HfNbO4 in I4_1/amd, No. 141, (100) in-plane biaxial strain of -0.75% by PBE → calculated band gap 0.00 eV
V2WC3 in P-62c, No. 190, lattice parameters set to V2WN3 values by rev-vdW-DF2 → calculated band gap 0.00 eV
copper(I) selenide in Pn-3m, No. 224 by r2SCAN → calculated band gap 1.92 eV [experiment: Cu2Se (phase not stated): band gap = 1.4 eV]
Sn5GeSi4 in Imm2, -2% biaxial strain in the (001) plane by LDA → calculated band gap 0.15 eV
zinc-blende GaAs in F-43m, -1.5% biaxial strain in the (001) plane by r2SCAN → calculated band gap 1.01 eV [experiment: unstrained GaAs (zincblende, F-43m): band gap = 1.43 eV]
HfNbN2 in Imma, No. 74 by PBE → calculated band gap 0.00 eV
Ba2TiWO6 in P4/mmm, No. 123 by WC → calculated band gap 0.00 eV
HfTi in Cm by r2SCAN → calculated band gap 0.00 eV
LiOH in P4/nmm, -0.75% uniaxial strain along [100] by HSE06@PBE → calculated band gap 6.16 eV
TiSnSe4 in P3m1, No. 156 by HSE06 (remark: doubtful: the step to a band edge, which was taken from another method's bands, may not hold here) → calculated band gap 0.55 eV
Zr2TiNiSi4 in Pm, -3% uniaxial strain along [010] by PW91 → calculated band gap 0.00 eV
8H-ZnS in P63mc, -1.5% uniaxial strain along [0001] by HSE06@PBE → calculated band gap 3.17 eV [experiment: unstrained ZnS (8H, P63mc): band gap = 3.83 eV]
CaAgCoAs2 in I-4m2, No. 119, (001)-plane biaxial strain: -1.5%, cell clamped out of plane by r2SCAN → calculated band gap 0.00 eV
CdCl2-type nickel chloride, (0001) in-plane biaxial strain of -1% by LDA (VWN) → calculated band gap 0.56 eV [experiment: unstrained NiCl2 (R-3m): band gap = 4.7 eV]
BiSbSe3, freestanding sheet by HSE06@PBE → calculated band gap 1.15 eV
Ni3CoB4 in Pm, No. 6 by WC → calculated band gap 0.00 eV
vacancy-ordered double perovskite Rb2TeCl6 in Fm-3m, -1.2% biaxial strain in the (001) plane by PBE → calculated band gap 2.61 eV [experiment: unstrained Rb2TeCl6 (Fm-3m): optical gap = 2.38 eV (300 K, diffuse reflectance)]
Ba2Hf2Se3Te3 in P-6m2, at 4 GPa by MS2 → calculated band gap 0.00 eV
sodium metasilicate in Cmc2_1, No. 36, (010) in-plane biaxial strain of -1.2% by HSE06@PBE → calculated band gap 5.74 eV
w-boron nitride in P6_3mc, No. 186 by PBE0@PBE → calculated band gap 7.25 eV [experiment: BN (phase not stated): band gap = 5.9 eV (298 K)]
magnesium oxide in Fm-3m, No. 225 by PBE0 → calculated band gap 7.24 eV [experiment: band gap = 7.8 eV (magnesia)]
K2LiLuCl6 in R-3m, No. 166 by HSE06 → calculated band gap 6.44 eV
germanium diselenide, freestanding sheet, lattice parameters set to TiSe2 values by r2SCAN (remark: doubtful: the gap is so narrow that the bands may be crossed or inverted) → calculated band gap 0.14 eV
Y2InN3 in P-3m1, No. 164, pressure: 10 GPa by PBE+D3(BJ)-ATM → calculated band gap 1.29 eV